stannite-type CuZn₂GaSe₄ by r2SCAN → formation energy per atom -0.71 eV per atom
Fe3PdC in Pm-3m by PBEsol → DOS near EF (about ±0.2 eV) 0.970 states/eV per atom, spin polarization ratio near the Fermi energy -49.57 %, largest local spin magnetic moment μ_spin 1.911 μB
AuMg4 in I4/mmm by r2SCAN → DOS near EF (about ±0.2 eV) 0.320 states/eV per atom
Ba3Sr in Cmmm by PBEsol → DOS near EF (about ±0.2 eV) 1.242 states/eV per atom, isotropically averaged Drude plasma energy 2.494 eV, direction-averaged resistivity scaling figure of merit (ρ0λ) 28.24 10⁻¹⁶ Ω m²
Cs2SnBrI3 in Immm by LDA → transverse elastic wave velocity in the polycrystal 1.074 km/s, Debye temperature ΘD from the average sound velocity 101.0 K
Ag₂CdSiSe₃Te in Cm, biaxial ε∥ = -1.5%, (100) plane by HSE06 → V/N 26.8 Å3/atom
silver hafnium tungsten oxide Ag₂HfWO₆ in R-3 by PBEsol → C13 148.9 GPa, C33 251.9 GPa, C44 71.53 GPa, Poisson's ratio νH in the Hill approximation 0.341, longitudinal sound speed in the polycrystalline material 5.460 km/s, transverse elastic wave velocity in the polycrystal 2.684 km/s
Na₂InBiIBr₅ in P1 by PBEsol (remark: without LO-TO splitting) → ω_max(Γ) 156 cm⁻¹
SrCaMgTeO₆ in Cm by r2SCAN → calculated bandgap 3.73 eV
LaZrBiO6 in P312 by HLE17 (remark: doubtful) → hole conductivity effective mass (directional harmonic mean) 4.867 m_0
indium manganese zinc fluoride In₂MnZnF₆ in Fm-3m, +2% equibiaxial strain in (110), other strain components zero by PBEsol (remark: without LO-TO splitting) → ω_max(Γ) 425 cm⁻¹
barium lanthanum tantalum selenide Ba₂LaTaSe₆ in R-3 by r²SCAN+D3(BJ) → me* 0.42 m_0
Rh₃AsP in I2₁2₁2₁, biaxial ε∥ = +1.6%, (100) plane by r2SCAN → lattice constant a 4.734 Å, b lattice parameter 4.899 Å, unit cell dimension c 12.80 Å, crystal density 9.276 g/cm³, average distance from each atom to its closest neighbor 2.375 Å, shortest bond length from P to its first coordination sphere 2.327 Å
NbAuB in P-62m by WC → DOS near EF (about ±0.2 eV) 0.711 states/eV per atom
indium phosphide InP in P6₃/mmc, at a pressure of 2 GPa by optB88-vdW → V/N 21.5 Å3/atom [experiment: InP (F-43m) at ambient pressure: volume 25.03 Å³/atom (diffraction)]
sodium zinc gallium oxide NaZn₂GaO₄ in I-42m by r2SCAN → calculated lowest direct bandgap 2.123 eV
calcium magnesium selenide Ca₂MgSe₃ in Immm by PBEsol → static relative permittivity 17.5
sodium beryllium phosphide NaBe₄P₃ in R-3m by PET-OMat-S (machine-learned potential) → Hill shear modulus 48.57 GPa, Young's modulus E in the Hill approximation 118.2 GPa, C11 176.7 GPa, C12 43.37 GPa, C13 24.00 GPa, C33 111.4 GPa
Mg₄S₂SeTe in R3m by PET-MAD-S 1.6 (machine-learned potential) → Hill shear modulus 18.93 GPa, Young's modulus E in the Hill approximation 50.21 GPa, C11 78.42 GPa, C12 34.92 GPa, C13 30.04 GPa, C33 86.50 GPa
PbGe₂Si₂ in R3m by HISS (remark: doubtful) → calculated lowest direct bandgap 0.253 eV
CaMgAgY intermetallic in F-43m, uniaxial strain ε = +3.6% along [110] by optB88-vdW (remark: without LO-TO splitting) → ω_max(Γ) 238 cm⁻¹
NiSi2 in Fm-3m, +2.25% biaxial strain in the (110) plane by TPSS → V/N 13.4 Å3/atom [experiment: unstrained NiSi2 (Fm-3m): volume 13.17 Å³/atom (diffraction)]
Ag₂GaBS₄ in I-4 by evGW0@PBEsol → calculated lowest direct bandgap 2.778 eV
zirconium titanium niobium germanide Zr₄TiNb₃Ge₄ in I-42m by PBEsol (remark: doubtful) → mixing energy relative to ZrTiGe and ZrNbGe in the P4/nmm structure -3.512 meV per atom
zinc cadmium phosphide Zn₃CdP₈ in P1 by PBEsol → hole conductivity effective mass (directional harmonic mean) 0.415 m_0, Hill shear modulus 40.07 GPa, Young's modulus E in the Hill approximation 101.7 GPa, maximum phonon frequency at Γ (simulation cell) 470.5 cm⁻¹, mixing energy relative to CdP₂ and ZnP₂ in the Pna21 structure 9.981 meV per atom, Poisson's ratio νH in the Hill approximation 0.268
C11b Cr₂Al, biaxial ε∥ = -0.8%, (110) plane by TM → V/N 12.1 Å3/atom
MgAg2SnS4 in I-42m by B3PW91 → calculated lowest direct bandgap 1.956 eV
CdY4Se7 in Cm by PBEsol → me* 0.63 m_0
Co₃AlGa₂ intermetallic in P-3m1 by r2SCAN → V/N 11.4 Å3/atom
LaZn₂Ga₃ intermetallic in P6/mmm by PBEsol → lowest ω_opt(Γ) (< 0 if imaginary) 47.52 cm⁻¹, phonon resistivity ρph perpendicular to c at room temperature 18.19 micro-ohm cm, phonon contribution to the c-axis resistivity at room temperature 19.17 micro-ohm cm, electron-phonon mass enhancement parameter λ 0.658, mean free path le of conduction electrons at room temperature 7.050 nm
H₂AsPZrO₆ in P3 by r²SCAN+D3(BJ) → hole conductivity effective mass (directional harmonic mean) 4.483 m_0, maximum phonon frequency at Γ (simulation cell) 2553 cm⁻¹, mixing energy relative to H₂P₂ZrO₆ and H₂As₂ZrO₆ in the P-3 structure 3.087 meV per atom
FeV in Pm-3m, -3% biaxial strain in the (001) plane, other dimensions held by HLE17 (remark: doubtful: the run may have ended in a false, metastable or unconverged electronic or spin state) → DOS near EF (about ±0.2 eV) 1.185 states/eV per atom, mean carrier speed at the Fermi energy 3.108 10⁵ m/s, spin polarization ratio near the Fermi energy 70.73 %, largest local spin magnetic moment μ_spin 1.211 μB [experiment: unstrained FeV (CsCl type, ordered, Pm-3m): ordered moment 1.14 μB (for Fe, approximate, derived from sublattice moments of 80% ordered sample)]